Q: What does DFT (LDA) give for Cs2TiCl6 [P-3m1, trigonal]?
A: The average volume per atom is 26 A^3/atom.
In the lab, Cs2TiCl6 (Fm-3m) shows a volume of 29.64 Å³/atom (diffraction).

Q: What does BEEF-vdW give for TiNbSi2As2 [P4mm]?
A: The average volume per atom is 16 A^3/atom.

Task: estimate the PET-OMat-S (machine-learned potential) result for RhCu2Al [F-43m, cubic].
Answer: average volume per atom 13 A^3/atom

Task: estimate the hybrid DFT (HSE06) result for Sc2MnFeAu8 [I4/mmm, tetragonal].
Answer: average volume per atom 18 A^3/atom

Q: What does PET-OMat-S (machine-learned potential) give for Mg2ZnTe3 [P-3m1, trigonal]?
A: The average volume per atom is 26 A^3/atom.

Task: estimate the PBEsol+D3(BJ) result for RbCd4P2As [R-3m] (+1.5% biaxial strain in the (0001) plane).
Answer: average volume per atom 24 A^3/atom

Task: estimate the MS1 result for ordered CdSe0.4Te0.6 [R3m, rhombohedral].
Answer: average volume per atom 33 A^3/atom

Q: What does DFT-PBEsol give for LaY2In [P4/mmm, tetragonal]?
A: The average volume per atom is 29 A^3/atom.

Q: What does r2SCAN+SOC give for Pd4Mg3Al [I4/mmm]?
A: The average volume per atom is 15 A^3/atom.

Q: What does MACE-MPA-0 (machine-learned potential) give for TiZr4 [R-3m]?
A: The average volume per atom is 22 A^3/atom.

Task: estimate the DFT (r2SCAN) result for Cu2CoSiS4 [Pc, monoclinic] (remark: not the ground state).
Answer: average volume per atom 18 A^3/atom
As measured, Cu2CoSiS4 (I-42m) has a volume of 17.87 Å³/atom (diffraction).

Task: estimate the DFT (r2SCAN) result for NiAl5 [P-3m1, trigonal].
Answer: average volume per atom 15 A^3/atom

Task: estimate the hybrid DFT (HSE06) result for Tl2HgSiSe4 [I-42m].
Answer: average volume per atom 28 A^3/atom

Q: What does DFT-PBEsol give for Mg6AlGe [P4/mmm]?
A: The average volume per atom is 20 A^3/atom.

Q: What does MS-PBEl give for ordered Mg0.5Cd0.5S [P4/mmm, tetragonal]?
A: The average volume per atom is 19 A^3/atom.

Task: estimate the SOGGA result for MgZn4S4Se [R3m, rhombohedral].
Answer: average volume per atom 20 A^3/atom

Task: estimate the DFT (r2SCAN) result for Cd3ZnS3Te [Pm, monoclinic] (-1% biaxial strain parallel to (010)).
Answer: average volume per atom 26 A^3/atom

Q: What does PBEsol+D3 give for BaSnF6 [R-3m] (-2% uniaxial strain along [11-20])?
A: The average volume per atom is 15 A^3/atom.

Q: What does hybrid DFT (HSE06) give for BaCa2Mg [P4/mmm, tetragonal]?
A: The average volume per atom is 43 A^3/atom.

Task: estimate the DFT (r2SCAN) result for V2TiO5 [Cmcm, orthorhombic].
Answer: average volume per atom 11 A^3/atom

Q: What does DFT (r2SCAN) give for Sc2SiO5 [I41/amd, tetragonal]?
A: The average volume per atom is 12 A^3/atom.

Task: estimate the MS0 result for TaV3Mo4 [Pmmm, orthorhombic].
Answer: average volume per atom 15 A^3/atom

Task: estimate the hybrid DFT (HSE06) result for NiIrCo2 [F222, orthorhombic].
Answer: average volume per atom 12 A^3/atom

Q: What does HSE06+D3(BJ) give for HfSn3SSe7 [P3m1, trigonal] (+2.4% biaxial strain parallel to (0001))?
A: The average volume per atom is 25 A^3/atom.